rock-salt niobium mononitride was studied in PET-OMAD-S (machine-learned potential), where its longitudinal speed of sound in a polycrystal equals 8.242 km/s, its transverse speed of sound in a polycrystal equals 4.452 km/s and its elastic Debye temperature equals 675.7 K. Experimentally, it has a Debye temperature of 363 K (calorimetric, heat capacity). Experimentally, NbN (hexagonal epsilon-NbN, P63/mmc) has a longitudinal speed of sound of 8.77 km/s (ceramic, 300 K, ultrasonic interferometry) and a transverse speed of sound of 4.91 km/s (ceramic, 300 K, ultrasonic interferometry).
fcc elemental iron (#225) was studied in PET-OMat-S (machine-learned potential) (remark: not the ground state), where its longitudinal speed of sound in a polycrystal equals 5.156 km/s, its transverse speed of sound in a polycrystal equals 3.328 km/s and its elastic Debye temperature equals 499.3 K. Experimentally, Fe (Im-3m) has a longitudinal speed of sound of 5.84 km/s and a Debye temperature of 453 K (calorimetric, fitted to heat capacity curve). Experimentally, Fe (phase not stated) has a transverse speed of sound of 3240 m/s (Armco iron (commercially pure)).
rock-salt cobalt monoxide was studied in PET-OMat-S (machine-learned potential) (remark: not the ground state), where its longitudinal speed of sound in a polycrystal equals 6.356 km/s, its transverse speed of sound in a polycrystal equals 3.308 km/s and its elastic Debye temperature equals 513.8 K. As measured, it has a longitudinal speed of sound of 6.56 km/s (293 K), a transverse speed of sound of 3.32 km/s (293 K) and a Debye temperature of 517 K (298 K, from elastic constants).
InGaAlP3 (#44) was studied in DFT-PBE, where its longitudinal speed of sound in a polycrystal equals 5.862 km/s, its transverse speed of sound in a polycrystal equals 3.364 km/s and its elastic Debye temperature equals 392.8 K.
Within MACE-MPA-0 (machine-learned potential), Heusler Co2MnSb (Fm-3m) is found to have a longitudinal speed of sound in a polycrystal of 5.132 km/s, a transverse speed of sound in a polycrystal of 2.479 km/s and an elastic Debye temperature of 348.7 K.
rock-salt scandium mononitride (#225) was studied in SevenNet-0 (machine-learned potential), where its longitudinal speed of sound in a polycrystal equals 8.442 km/s, its transverse speed of sound in a polycrystal equals 4.778 km/s and its elastic Debye temperature equals 701.1 K. Experimentally, ScN (Fm-3m) has a Debye temperature of 721 K.
Within MACE-MPA-0 (machine-learned potential), L12 ScPt3 (Pm-3m) is found to have a longitudinal speed of sound in a polycrystal of 4.348 km/s, a transverse speed of sound in a polycrystal of 2.277 km/s and an elastic Debye temperature of 299.3 K.
Ca3AsI3 (Pm-3m) was studied in PET-MAD-S 1.6 (machine-learned potential), where its longitudinal speed of sound in a polycrystal equals 3.848 km/s, its transverse speed of sound in a polycrystal equals 2.268 km/s and its elastic Debye temperature equals 230.0 K.
fcc nickel was studied in MACE-MPA-0 (machine-learned potential), where its longitudinal speed of sound in a polycrystal equals 6.195 km/s, its transverse speed of sound in a polycrystal equals 3.261 km/s and its elastic Debye temperature equals 489.3 K. Measurements on it find a longitudinal speed of sound of 5850 m/s, or 5.85 km/s, a transverse speed of sound of 3000 m/s (298 K) and a Debye temperature of 450 K (calorimetric, low-temperature limit).
half-Heusler CdCuSb was studied in PET-OMat-S (machine-learned potential), where its longitudinal speed of sound in a polycrystal equals 3.708 km/s, its transverse speed of sound in a polycrystal equals 1.852 km/s and its elastic Debye temperature equals 222.3 K.
AlIn3Bi4 (#215) was studied in DFT-PBE (remark: doubtful), where its longitudinal speed of sound in a polycrystal equals 2.726 km/s, its transverse speed of sound in a polycrystal equals 1.363 km/s and its elastic Debye temperature equals 135.0 K.
Ba2ZrFeO6 (Fm-3m) was studied in MACE-MPA-0 (machine-learned potential), where its longitudinal speed of sound in a polycrystal equals 5.376 km/s, its transverse speed of sound in a polycrystal equals 2.692 km/s and its elastic Debye temperature equals 370.7 K.
Within MACE-MPA-0 (machine-learned potential), BaSrPb2O6 (Fm-3m) is found to have a longitudinal speed of sound in a polycrystal of 4.829 km/s, a transverse speed of sound in a polycrystal of 2.687 km/s and an elastic Debye temperature of 352.7 K.
B1 lead sulphide was studied in PET-OMAD-S (machine-learned potential), where its longitudinal speed of sound in a polycrystal equals 3.349 km/s, its transverse speed of sound in a polycrystal equals 1.805 km/s and its elastic Debye temperature equals 203.2 K. Measurements on it find a longitudinal speed of sound of 3.65 km/s (from the elastic moduli and density), a transverse speed of sound of 1910 m/s, or 1.91 km/s (NaCl type) and a Debye temperature of 225 K (cubic NaCl, calorimetric, three-dimensional Debye fit, 50 K to room temperature).
Within GFN1-xTB (tight binding), Ag (Fm-3m) is found to have a longitudinal speed of sound in a polycrystal of 3.914 km/s, a transverse speed of sound in a polycrystal of 1.591 km/s and an elastic Debye temperature of 201.3 K. In the lab, Ag (Fm-3m) shows a longitudinal speed of sound of 3.7 km/s, a transverse speed of sound of 1.61 km/s (isotropic) and a Debye temperature of 226 K (fcc, calorimetric, low-temperature limit).
Within SevenNet-0 (machine-learned potential), MnZn3 (#221) (remark: not the ground state) is found to have a longitudinal speed of sound in a polycrystal of 3.592 km/s, a transverse speed of sound in a polycrystal of 1.579 km/s and an elastic Debye temperature of 221.2 K.
Within vdW-DF-cx, cubic dimagnesium stannide (using the Mg2Pb cell parameters) is found to have a longitudinal speed of sound in a polycrystal of 4.763 km/s, a transverse speed of sound in a polycrystal of 2.886 km/s and an elastic Debye temperature of 315.7 K. Measurements on unstrained Mg2Sn (Fm-3m) find a Debye temperature of 240 K (300 K).
Within PET-OMat-S (machine-learned potential), Pd3Ge (#221) is found to have a longitudinal speed of sound in a polycrystal of 4.791 km/s, a transverse speed of sound in a polycrystal of 2.315 km/s and an elastic Debye temperature of 312.8 K.
Within PET-OMat-S (machine-learned potential), CoZnCr4O8 (#216) is found to have a longitudinal speed of sound in a polycrystal of 7.463 km/s, a transverse speed of sound in a polycrystal of 4.026 km/s and an elastic Debye temperature of 603.4 K.
Mg3CuO4 (#221) was studied in CHGNet 0.3.0 (machine-learned potential), where its longitudinal speed of sound in a polycrystal equals 7.304 km/s, its transverse speed of sound in a polycrystal equals 3.896 km/s and its elastic Debye temperature equals 609.9 K.
Within DFT (LDA), bct elemental tin (#139) (I4/mmm before relaxation) is found to have a longitudinal speed of sound in a polycrystal of 3.079 km/s, a transverse speed of sound in a polycrystal of 1.259 km/s and an elastic Debye temperature of 143.8 K. When Sn (I41/amd) is measured, the longitudinal speed of sound is 3.43 km/s, the transverse speed of sound is 1740 m/s and the Debye temperature is 200 K (compiled low-temperature limit).
PdAl2 (#225) was studied in PET-OMAD-S (machine-learned potential), where its longitudinal speed of sound in a polycrystal equals 5.897 km/s, its transverse speed of sound in a polycrystal equals 2.925 km/s and its elastic Debye temperature equals 379.9 K.
Within RPBE, RuGe (#221) is found to have a longitudinal speed of sound in a polycrystal of 5.365 km/s, a transverse speed of sound in a polycrystal of 2.576 km/s and an elastic Debye temperature of 355.6 K.
cubic perovskite barium tin oxide was studied in rigid-ion Morse (force field), where its longitudinal speed of sound in a polycrystal equals 6.207 km/s, its transverse speed of sound in a polycrystal equals 3.581 km/s and its elastic Debye temperature equals 490.6 K. When it is measured, the longitudinal speed of sound is 6.15 km/s (cubic, single crystal, 298 K, flux-grown), the transverse speed of sound is 3814 m/s (cubic, ceramic, ultrasonic pulse-echo) and the Debye temperature is 522 K (cubic, ceramic, from elastic constants).
SiSn (#225) was studied in DFT (r2SCAN), where its longitudinal speed of sound in a polycrystal equals 4.485 km/s, its transverse speed of sound in a polycrystal equals 2.257 km/s and its elastic Debye temperature equals 268.3 K.
Within PET-OMAD-S (machine-learned potential), NaLiSiH6 (#216) is found to have a longitudinal speed of sound in a polycrystal of 7.130 km/s, a transverse speed of sound in a polycrystal of 4.349 km/s and an elastic Debye temperature of 672.3 K.
fcc aluminium was studied in EAM (force field), where its longitudinal speed of sound in a polycrystal equals 6.594 km/s, its transverse speed of sound in a polycrystal equals 3.303 km/s and its elastic Debye temperature equals 432.3 K. As measured, Al (Fm-3m) has a longitudinal speed of sound of 6360 m/s (fcc, 293 K), a transverse speed of sound of 3111 m/s, or 3.111 km/s (isotropic, derived from tabulated elastic moduli) and a Debye temperature of 428 K (referred to 0 K).
diamond cubic elemental silicon was studied in PW91, where its longitudinal speed of sound in a polycrystal equals 8.706 km/s, its transverse speed of sound in a polycrystal equals 5.254 km/s and its elastic Debye temperature equals 632.6 K. When it is measured, the longitudinal speed of sound is 8.929 km/s (298 K, quasi-isotropic), the transverse speed of sound is 5.5 km/s and the Debye temperature is 645 K (cubic, single crystal).
TaRu3 (Pm-3m) was studied in PET-OMAD-S (machine-learned potential), where its longitudinal speed of sound in a polycrystal equals 5.690 km/s, its transverse speed of sound in a polycrystal equals 2.969 km/s and its elastic Debye temperature equals 407.6 K.
HfFe2 (#227) was studied in PET-OMat-S (machine-learned potential), where its longitudinal speed of sound in a polycrystal equals 4.192 km/s, its transverse speed of sound in a polycrystal equals 2.397 km/s and its elastic Debye temperature equals 329.3 K.
Within PET-MAD-S 1.6 (machine-learned potential), OsS2 (Pa-3) (on the lattice of FeS2) is found to have a longitudinal speed of sound in a polycrystal of 7.234 km/s, a transverse speed of sound in a polycrystal of 4.054 km/s and an elastic Debye temperature of 569.5 K.
MoAg (Pm-3m) was studied in EAM (force field) (remark: doubtful: the cell is unstable against strain in DFT), where its longitudinal speed of sound in a polycrystal equals 5.602 km/s, its transverse speed of sound in a polycrystal equals 2.764 km/s and its elastic Debye temperature equals 363.4 K.